{"formula": "octafluoronaphthalene (C₁₀F₈)", "xc": "LDA", "theoretical band gap [eV]": 2.95}
{"formula": "monoclinic Ge₂SeTe", "sg": "Cm, monoclinic", "case": "(001) plane strained biaxially by +1.5%", "xc": "LDA", "theoretical band gap [eV]": 0.23}
{"formula": "cubic trimanganese silicide", "sg": "Pm3̄n, cubic", "case": "in the Mo₃Si lattice", "xc": "PBEsol+DMFT", "theoretical band gap [eV]": 0.00, "experiment": "unstrained Mn3Si (Fm-3m): band gap = 0 eV (a metal, no gap)"}
{"formula": "trigonal BaK₂MnO₈V₂", "sg": "P3̄m1, trigonal", "case": "(112̄0) plane strained biaxially by +2%", "xc": "PBEsol+DMFT", "theoretical band gap [eV]": 2.77}
{"formula": "B2Al5P7", "sg": "R3m", "case": "at 6 GPa", "xc": "LDA", "theoretical band gap [eV]": 0.81}
{"formula": "CeRhNiSnSb", "sg": "P4/nmm", "xc": "rMS-RPBEl", "theoretical band gap [eV]": 0.00}
{"formula": "monoclinic CdO₅Sr₄", "sg": "C2/m, monoclinic", "xc": "HSE06", "theoretical band gap [eV]": 3.89}
{"formula": "orthorhombic CdHg₂Mg₂Te₅", "sg": "C222₁, orthorhombic", "xc": "CAM-B3LYP", "theoretical band gap [eV]": 3.93}
{"formula": "orthorhombic InMg₃Te₄", "sg": "Cmmm, orthorhombic", "xc": "HSE06", "theoretical band gap [eV]": 0.00}
{"formula": "monoclinic Br₄In₂Sn", "sg": "C2/m, monoclinic", "xc": "HSE06", "theoretical band gap [eV]": 2.34}
{"formula": "tetragonal Fe₂Ga₂Ir₂TiZr", "sg": "P4̄m2, tetragonal", "case": "P4̄m2-type order, 100% pairs of dissimilar atoms", "xc": "PBEsol", "theoretical band gap [eV]": 0.00}
{"formula": "orthorhombic Co₂Cr", "sg": "Pnma, orthorhombic", "case": "in the CrRh₂ lattice", "xc": "TM", "remark": "doubtful", "theoretical band gap [eV]": 0.00}